HgZnAg$_2$Pd$_4$ in Pmma, no. 51, 2/2 superlattice by r2SCAN → average volume per atom 16 Å^3/atom
MnSeS in P3m1, no. 156, 3/3 superlattice by r2SCAN+rVV10 → average volume per atom 20 Å^3/atom
BiBaN$_3$ in Pm$\bar{3}$m, no. 221 by r2SCAN+SOC → average volume per atom 17 Å^3/atom
GaCuHf in P6$_3$/mmc, no. 194 by r2SCAN+SOC → average volume per atom 16 Å^3/atom
In$_2$SeS in P4/mmm, no. 123, 3/3 superlattice by SG4 → average volume per atom 23 Å^3/atom
Ni$_6$PtMn in P4/mmm, no. 123, 1/1 superlattice by PET-OMat-S (machine-learned potential) → average volume per atom 12 Å^3/atom
SnTiS$_4$ in P$\bar{4}$m2, no. 115, 2/2 superlattice by PET-OMat-S (machine-learned potential) → average volume per atom 22 Å^3/atom
HgCdTe$_2$ in P3m1, no. 156, 1/1 superlattice by r2SCAN → average volume per atom 35 Å^3/atom
AuAg in Pm$\bar{3}$m, no. 221, 1/1 superlattice by LDA → average volume per atom 17 Å^3/atom
α-cristobalite GeO$_2$ in P4$_1$2$_1$2, no. 92 by PBEsol → average volume per atom 15 Å^3/atom [observed: GeO2 (P42/mnm): volume = 9.21 Å³/atom (diffraction)]
CoTiSi in Pnma, no. 62 by HSEsol → average volume per atom 12 Å^3/atom
Co2Cu3Pd3 in Pmmm, 1 + 1 superlattice by HSE06 (remark: doubtful: it relaxed to a cell whose proportions differ from the given one's by over 8%) → average volume per atom 13 Å^3/atom
AuPd in R$\bar{3}$m, no. 166, 4/4 superlattice by r2SCAN → average volume per atom 16 Å^3/atom
La2Pd4Sb2AsP in P21/m, 2 + 2 superlattice by HSE06 → average volume per atom 21 Å^3/atom
Al$_2$IrLu in Cmcm, no. 63 by PBEsol → average volume per atom 18 Å^3/atom
tetragonal rutile SnO$_2$ by PBEsol → average volume per atom 12 Å^3/atom [observed: volume = 11.92 Å³/atom (diffraction)]
SnGeSeTe in R3m, no. 160 by HSE06 → average volume per atom 28 Å^3/atom
Al$_4$IrNiLu$_2$ in Amm2, no. 38, 1/1 superlattice by PBEsol → average volume per atom 17 Å^3/atom
chalcopyrite InCuSe$_2$ in I$\bar{4}$2d, no. 122 by r2SCAN → average volume per atom 25 Å^3/atom [observed: volume = 24.30 Å³/atom (293 K, diffraction)]
GaAlAg$_2$O$_4$ in P$\bar{3}$m1, no. 164, 3/3 superlattice by r2SCAN → average volume per atom 11 Å^3/atom
TiMoSe2Te2 in P3m1 by r2SCAN+rVV10 → average volume per atom 24 Å^3/atom
HgBeSi$_2$As$_4$ in I$\bar{4}$, no. 82 by PBEsol → average volume per atom 21 Å^3/atom
Ga$_4$Co$_2$Mg$_2$SrBa in P4/mmm, no. 123, 1/1 superlattice by SOGGA → average volume per atom 20 Å^3/atom
MnVTa$_2$ in P4/mmm, no. 123 by SevenNet-0 (machine-learned potential) → average volume per atom 15 Å^3/atom